Relaxed structures from a DFT study of cubic SrTiO3 (Pm-3m) with W on 3.7% of the Ti sites (6.2×10²⁰ cm⁻³); periodic array of neutral dopants, at the undoped r2SCAN lattice

They can include metastable forms, forms that only their symmetry keeps from distorting, and reference structures, such as a clean host or a free molecule. Many lattices were held, and may come from another functional.

A doped cell at another concentration (24 O, 8 Sr, 7 Ti and 1 W atoms, net moment 0.5 μB), relaxed in r2SCAN on the undoped crystal's lattice:
40
Lattice="7.8133 0 0 0 7.8133 0 0 0 7.8133" pbc="T T T"
O 1.949 1.942 0.025
O 5.877 1.955 0.008
O 1.962 5.874 0.008
O 5.867 5.861 0.001
O 3.89 1.951 1.945
O 1.963 3.885 1.943
O 1.955 0.024 1.968
O 5.871 0.006 1.957
O 0.029 1.958 1.967
W 1.959 1.954 1.956
Ti 5.867 1.955 1.956
O 5.863 3.903 1.957
O 0.012 5.857 1.956
Ti 1.961 5.861 1.956
O 3.91 5.866 1.958
Ti 5.868 5.862 1.957
O 1.969 1.967 3.887
O 5.855 1.954 3.905
Sr 3.952 3.947 3.949
Sr 7.781 3.947 3.948
O 1.961 5.848 3.905
O 5.868 5.862 3.914
Sr 3.952 7.775 3.948
Sr 7.781 7.776 3.949
O 1.961 0.006 5.85
O 0.011 1.955 5.852
Ti 1.96 1.955 5.863
O 3.909 1.955 5.874
Ti 5.867 1.955 5.863
O 1.961 3.904 5.875
O 5.868 3.912 5.863
O 0.005 5.861 5.865
Ti 1.961 5.862 5.863
O 3.918 5.862 5.863
Ti 5.867 5.862 5.863
O 5.868 7.812 5.863
Sr 3.953 3.947 7.777
Sr 7.781 3.948 7.777
Sr 3.953 7.776 7.777
Sr 7.78 7.775 7.776

A doped cell (81 O, 27 Sr, 26 Ti and 1 W atoms, net moment 0.3 μB), relaxed in r2SCAN on the undoped crystal's lattice:
135
Lattice="11.72 0 0 0 11.72 0 0 0 11.72" pbc="T T T"
O 1.953 1.953 0.033
O 5.847 1.953 0.007
O 9.78 1.953 0.007
O 1.953 5.847 0.007
Sr 7.813 7.813 0.004
O 1.953 9.78 0.007
O 1.953 0.033 1.953
O 5.847 0.007 1.953
O 9.78 0.007 1.953
O 0.033 1.953 1.953
W 1.953 1.953 1.953
O 3.873 1.953 1.953
Ti 5.895 1.953 1.953
O 7.813 1.953 1.953
Ti 9.731 1.953 1.953
O 1.953 3.873 1.953
O 5.847 3.9 1.953
O 9.78 3.9 1.953
O 0.007 5.847 1.953
O 3.9 5.847 1.953
Ti 1.953 5.895 1.953
Ti 5.861 5.861 1.953
O 7.813 5.854 1.953
Ti 9.766 5.861 1.953
O 1.953 7.813 1.953
O 5.854 7.813 1.953
O 9.773 7.813 1.953
Ti 1.953 9.731 1.953
O 0.007 9.78 1.953
O 3.9 9.78 1.953
Ti 5.861 9.766 1.953
O 7.813 9.773 1.953
Ti 9.766 9.766 1.953
O 1.953 1.953 3.873
O 5.847 1.953 3.9
O 9.78 1.953 3.9
Sr 7.813 3.919 3.919
O 1.953 5.847 3.9
O 5.859 5.859 3.908
O 9.767 5.859 3.908
Sr 3.919 7.813 3.919
Sr 7.813 7.813 3.903
Sr 11.708 7.813 3.919
O 1.953 9.78 3.9
O 5.859 9.767 3.908
O 9.767 9.767 3.908
Sr 7.813 11.708 3.919
Sr 3.951 3.951 3.951
Sr 11.675 3.951 3.951
Sr 3.951 11.675 3.951
Sr 11.675 11.675 3.951
O 1.953 0.007 5.847
O 0.007 1.953 5.847
O 3.9 1.953 5.847
O 1.953 3.9 5.847
Ti 1.953 1.953 5.895
Ti 5.861 1.953 5.861
O 7.813 1.953 5.854
Ti 9.766 1.953 5.861
O 5.859 3.908 5.859
O 9.767 3.908 5.859
Ti 1.953 5.861 5.861
O 3.908 5.859 5.859
Ti 5.866 5.866 5.866
O 7.813 5.861 5.861
Ti 9.761 5.866 5.866
O 11.719 5.859 5.859
O 1.953 7.813 5.854
O 5.861 7.813 5.861
O 9.766 7.813 5.861
Ti 1.953 9.766 5.861
O 3.908 9.767 5.859
Ti 5.866 9.761 5.866
O 7.813 9.766 5.861
Ti 9.761 9.761 5.866
O 11.719 9.767 5.859
O 5.859 11.719 5.859
O 9.767 11.719 5.859
Sr 7.813 0.004 7.813
O 1.953 1.953 7.813
O 5.854 1.953 7.813
O 9.773 1.953 7.813
Sr 3.919 3.919 7.813
Sr 7.813 3.903 7.813
Sr 11.708 3.919 7.813
O 1.953 5.854 7.813
O 5.861 5.861 7.813
O 9.766 5.861 7.813
Sr 0.004 7.813 7.813
Sr 3.903 7.813 7.813
Sr 7.813 7.813 7.813
O 1.953 9.773 7.813
O 5.861 9.766 7.813
O 9.766 9.766 7.813
Sr 3.919 11.708 7.813
Sr 11.708 11.708 7.813
Ti 1.953 1.953 9.731
O 1.953 0.007 9.78
O 0.007 1.953 9.78
O 3.9 1.953 9.78
Ti 5.861 1.953 9.766
O 7.813 1.953 9.773
Ti 9.766 1.953 9.766
O 1.953 3.9 9.78
O 5.859 3.908 9.767
O 9.767 3.908 9.767
Ti 1.953 5.861 9.766
O 3.908 5.859 9.767
Ti 5.866 5.866 9.761
O 7.813 5.861 9.766
Ti 9.761 5.866 9.761
O 11.719 5.859 9.767
O 1.953 7.813 9.773
O 5.861 7.813 9.766
O 9.766 7.813 9.766
Ti 1.953 9.766 9.766
O 3.908 9.767 9.767
Ti 5.866 9.761 9.761
O 7.813 9.766 9.766
Ti 9.761 9.761 9.761
O 11.719 9.767 9.767
O 5.859 11.719 9.767
O 9.767 11.719 9.767
Sr 7.813 3.919 11.708
Sr 3.951 3.951 11.675
Sr 11.675 3.951 11.675
O 5.859 5.859 11.719
O 9.767 5.859 11.719
Sr 3.919 7.813 11.708
Sr 11.708 7.813 11.708
O 5.859 9.767 11.719
O 9.767 9.767 11.719
Sr 3.951 11.675 11.675
Sr 7.813 11.708 11.708
Sr 11.675 11.675 11.675
